formula, symmetry, case, theory, result, experimental value
Al2NP, Pmn2_1, -1.5% equibiaxial strain in (001), GW (G0W0@r²SCAN), theoretical smallest valence-to-conduction band gap at the same k-point 1.531 eV, -
CdHfF6, Fm-3m, on the lattice of ZnHfF6, DD-r²SCANH, theoretical smallest valence-to-conduction band gap at the same k-point 12.45 eV, -
RbAg2AuS2, C2/m, +0.8% biaxial strain in the (010) plane, HSE06, theoretical smallest valence-to-conduction band gap at the same k-point 2.970 eV, -
ilmenite-type TiZnO3, R-3, -1.2% equibiaxial strain in (0001), HSE06, theoretical smallest valence-to-conduction band gap at the same k-point 4.796 eV, unstrained TiZnO3 (R-3): band gap 3.1 eV
PtS2, R-3m, -3.6% biaxial strain in the (0001) plane, LDA, theoretical smallest valence-to-conduction band gap at the same k-point 1.001 eV, -
ordered MgS0.2Te0.8, R3m, -, HSE06, theoretical smallest valence-to-conduction band gap at the same k-point 2.721 eV; hole effective mass (harmonic mean over directions) 0.508 m_0, -
Ca2SbF, Pmmn, -, DD-PBE0, theoretical smallest valence-to-conduction band gap at the same k-point 1.730 eV, -
CdI2-type HfSe2, -, uniaxial strain ∥ [0001]: +1%, sX-LDA, theoretical smallest valence-to-conduction band gap at the same k-point 1.779 eV, "unstrained HfSe2 (1T, P-3m1): smallest direct gap 2.02 eV (reflectivity)"
ordered Cd0.5Hg0.5Se, I-42d, -, HSE06, theoretical smallest valence-to-conduction band gap at the same k-point 0.646 eV, -
ScY3O6, R-3, -, OFR2, theoretical smallest valence-to-conduction band gap at the same k-point 4.642 eV, -
MgGeP2O8, C2/m, -, LDA, theoretical smallest valence-to-conduction band gap at the same k-point 3.619 eV, -
MgS2, Pa-3, +1% equibiaxial strain in (001), vdW-DF3-opt2, theoretical smallest valence-to-conduction band gap at the same k-point 2.451 eV, -